{"compound": "Hf3TiTa4Si4", "space_group": "Amm2", "system": "-3% uniaxial strain along [010]", "method": "PET-OMat-S (machine-learned potential)", "mean atomic volume [Å³ per atom]": 17}
{"compound": "MnSn", "space_group": "C2/m", "method": "DFT-r2SCAN", "bulk elastic modulus [GPa]": 50}
{"compound": "Rh3Zn2Sb", "space_group": "P-3m1", "method": "DFT (LDA)", "mean atomic volume [Å³ per atom]": 14}
{"compound": "TaCo", "space_group": "Pnma", "method": "DFT-HSE06", "ΔHf [eV atom⁻¹]": 0.0}
{"compound": "Pb2MnMoO6", "space_group": "I4/m", "method": "PET-OMat-S (machine-learned potential)", "remark": "doubtful: it relaxed to a cell whose proportions differ from the given one's by over 8%", "lowest zone-center optical phonon frequency (negative if imaginary) [1/cm]": -68.56}
{"compound": "half-Heusler ErNiSb", "space_group": "F-43m", "method": "DFT-PBEsol", "net magnetic moment μ [μ_B/atom]": 0.9}
{"compound": "MgHg2ZnTe4", "space_group": "P-4m2", "system": "+1% uniaxial strain along [001]", "method": "DFT-HSE06", "average strain perpendicular to the loading direction [%]": -0.377}
{"compound": "Co3Si", "space_group": "P63/mmc", "method": "DFT-r2SCAN", "a-axis length [angstrom]": 4.910, "lattice parameter c [angstrom]": 4.055, "mass density [g/cc]": 8.039, "average nearest-neighbor distance ⟨dNN⟩ [angstrom]": 2.430, "shortest Co nearest-neighbor distance [angstrom]": 2.422, "observed": "a = 4.98, c = 4.07 Å (powder)"}
{"compound": "Nd2Ru2Al2C", "space_group": "C2/m", "method": "PET-OMat-S (machine-learned potential)", "mean atomic volume [Å³ per atom]": 19}
{"compound": "Ni5FeCo4", "space_group": "P4/mmm", "method": "PBEsol+DMFT", "largest long-lived d-shell local moment in the paramagnetic state [μ_B]": 2.422, "largest instantaneous d-shell magnetic moment [μ_B]": 2.679}
{"compound": "CoPt2Pd5", "space_group": "I4/mmm", "system": "spins alternating (001) planes", "method": "DFT-r2SCAN", "DOS within ~0.4 eV of EF [states/eV per atom]": 1.248, "maximum spin magnetic moment on a single atom [μ_B]": 2.366}
{"compound": "MgMo5Te8", "space_group": "F-43m", "method": "B1WC", "computed min. direct gap [eV]": 0.869}
{"compound": "Sr2CoGa2O6", "space_group": "C2/m", "method": "DFT-HSE06", "maximum spin magnetic moment on a single atom [μ_B]": 2.730}
{"compound": "Ti3Mo4", "space_group": "I4/mmm", "system": "+1.6% biaxial strain in the (001) plane, other dimensions held", "method": "DFT-HSE06", "computed electronic band gap [eV]": 0.0}
{"compound": "Li2PbMnCl6", "space_group": "P-1", "system": "spins parallel", "method": "DFT (LDA)", "mean atomic volume [Å³ per atom]": 22}
{"compound": "Sr2CuSeO6", "space_group": "I4/m", "system": "on the lattice of Sr2CuTeO6", "method": "DFT-PBEsol", "net magnetic moment μ [μ_B/atom]": 0.1}
{"compound": "LuNiIn2", "space_group": "Cmcm", "system": "+1.2% biaxial strain in the (001) plane", "method": "DFT-PBEsol", "DOS within ~0.2 eV of EF [states/eV per atom]": 0.412, "strain energy Es [meV per atom]": 1.838, "mean biaxial stress (tension positive) [GPa]": 1.330}
{"compound": "Ag7AuAl2Sb", "space_group": "Cm", "method": "DFT-PBEsol", "ΔHf [eV atom⁻¹]": -0.1}
{"compound": "Cr3FeS4", "space_group": "I-42m", "system": "on the lattice of Cu3FeS4", "method": "HISS", "computed electronic band gap [eV]": 0.0}
{"compound": "Zr2Co3NiSi4", "space_group": "C222", "method": "SevenNet-l3i5 (machine-learned potential)", "ΔHf [eV atom⁻¹]": -0.8}
{"compound": "LaYO3", "space_group": "R-3", "system": "+0.75% biaxial strain in the (11-20) plane", "method": "DFT-HSE06", "mean atomic volume [Å³ per atom]": 16}
{"compound": "InCu2Sb", "space_group": "P4/mmm", "method": "PET-OMAD-S (machine-learned potential)", "remark": "doubtful: the cell is unstable against strain in DFT", "c11 [GPa]": 87.49, "c12 [GPa]": 104.7, "c13 [GPa]": 43.82, "c33 [GPa]": 153.8, "c44 [GPa]": -5.19}
{"compound": "Lu2Al3P3S3", "space_group": "Pmm2", "method": "DFT-r2SCAN", "mass density [g/cc]": 3.762, "average nearest-neighbor distance ⟨dNN⟩ [angstrom]": 2.366, "a-axis length [angstrom]": 3.991, "unit-cell edge length b [angstrom]": 12.50, "lattice parameter c [angstrom]": 5.485, "mean distance d_avg of the 4 nearest atoms from the Lu site [angstrom]": 2.569}
{"compound": "BaSe2Te", "space_group": "P-42_1m", "method": "DFT-r2SCAN", "ΔHf [eV atom⁻¹]": -1.3}